Computed values

Calculations on rhombohedral Ti3Nb2Al2C3 [R3m] with LDA (remark: doubtful: it includes the strain energy of another functional's geometry) yield a formation energy of -0.73 eV atom⁻¹.
With PET-OMat-S (machine-learned potential), we obtain for tetragonal Pt2Pd8MgInGe2 [I4/mmm] a K0 of 143 GPa.
With PET-OMat-S (machine-learned potential), we obtain for a neutral Pb-on-Sn antisite in MgPbSnS3 [P3m1] (24-atom cell, from the pure elements) a formation enthalpy of -0.23 eV.
With HSE06, we obtain for rhombohedral Y2CoNiO6 [R-3] a calculated largest eigenvalue gap in the neighborhood of the Fermi level of 2.158 eV, a calculated ε(lowest unoccupied) − ε(highest occupied) of 2.158 eV and a maximum spin magnetic moment on a single atom of 1.661 Bohr magnetons.
Calculations on tetragonal Pd10ZnCuBi2 [I4/mmm] with PET-OMat-S (machine-learned potential) yield a mean atomic volume of 17.4 Å³/atom.
With PBEsol, we obtain for a neutral Ti self-interstitial (Ti_{i}) in monoclinic ZnTiNb2O8 [P2] (24-atom simulation cell, with respect to the elemental phases) (remark: doubtful) a formation enthalpy of -0.82 eV.
Calculations on the (110) surface of GdPtSi [I41md] (7.2 Å film) with PBEsol yield an electronic density of states near the Fermi level (within about 0.2 eV) of 0.767 states/eV per atom, a spin polarization P close to the Fermi level of -4.21 % and a maximum spin magnetic moment on a single atom of 6.995 Bohr magnetons.
With HSE12, we obtain for KVCl6 [Imm2] a calculated band gap of 2.21 eV.
With LAK, we obtain for a neutral W antisite on the Mn site (W_{Mn}) in cubic WMn2 [Fd-3m] (W-rich environment, 24 atoms per supercell) (remark: doubtful: it includes the strain energy of another functional's geometry) a formation enthalpy of 1.43 eV.
Calculations on Cl substituting for Br in Ca3Cu2O4Br2 [I4/mmm] (25% Cl) with TM yield an electronic density of states near the Fermi level (within about 0.4 eV) of 0.146 states/eV per atom.
With r2SCAN, we obtain for Y substituting for La in La2RuNi3 [R-3m] (1 in 8) an electronic density of states near the Fermi level (within about 0.4 eV) of 0.780 states/eV per atom.
With HSE06+D3, we obtain for an atomically thin sheet of monoclinic Hf3S4SeTe [Cm] (2L) a calculated band gap of 0.72 eV.
Calculations on a neutral Al-on-Cu antisite in Rh5CuAl4 [P4/mmm] (40-atom cell) with PBEsol yield an electronic density of states near the Fermi level (within about 0.4 eV) of 0.298 states/eV per atom.
Calculations on Hf2ZrS4Te2 [C2/m] with rVV10 yield an electronic density of states near the Fermi level (within about 0.2 eV) of 0.137 states/eV per atom, a G_Hill of 18.55 GPa, a modulus of elasticity (Hill average) of 46.24 GPa and a Poisson's ratio from the Hill-averaged bulk and shear moduli of 0.246.
Calculations on ScRh3 [Pm-3m] with vdW-DF2 (remark: doubtful: it includes the strain energy of another functional's geometry) yield a formation energy of -0.59 eV atom⁻¹. In experiments on ScRh3 (Pm-3m), the formation enthalpy is -206.8 kJ/mol (powder, direct synthesis calorimetry).
Calculations on the (10-10) hexagonal niobium surface [P6_3/mmc] (9.4 Å thick film) with HSE06 yield an electronic density of states near the Fermi level (within about 0.2 eV) of 0.896 states/eV per atom.
Calculations on a (10-10)-cut slab of PtAg5 (~13 Å thick ({11-20} of the parent hexagonal lattice)) with PBEsol yield an a of 4.673 angstrom, a cell length b of 4.920 angstrom, an average nearest-neighbor distance of 2.775 angstrom and a vertical distance between the top and bottom atoms of 11.26 angstrom.
With HSE06, we obtain for La2Pt5Zn5 [Pmmm] an electronic density of states near the Fermi level (within about 0.4 eV) of 0.365 states/eV per atom.
Calculations on the (1 0 0) tetragonal HoPd2Si2 surface [I4/mmm] (4.1 Å thick film) with PBEsol yield a maximum spin magnetic moment on a single atom of 3.411 Bohr magnetons.
Calculations on monoclinic HfTiWGe6 [P2] with r2SCAN+SOC yield an electronic density of states near the Fermi level (within about 0.4 eV) of 0.296 states/eV per atom.
Calculations on Cd replacing Cu (Cd_{Cu}) in rhombohedral Mg2IrCuO6 [R3] (1/4 substitution) with HSE06 (remark: doubtful: the cell isn't fully relaxed) yield an electronic density of states near the Fermi level (within about 0.4 eV) of 0.294 states/eV per atom.
With r2SCAN, we obtain for a neutral Ga vacancy (site 1 of 2) in MgGa3 [I4/mmm] (36-atom cell, Mg-rich) a formation enthalpy of 0.13 eV.
Calculations on the (1 0 0) tetragonal Ni2CuAl surface [I4/mmm] (3.7 Å thick film) with r2SCAN+rVV10 yield a work function Φ of 4.76 eV.
Calculations on B substituting for N (3-fold site) in W2N3 [P63/mmc] (1 in 24) with HSE06 yield an electronic density of states near the Fermi level (within about 0.4 eV) of 0.145 states/eV per atom.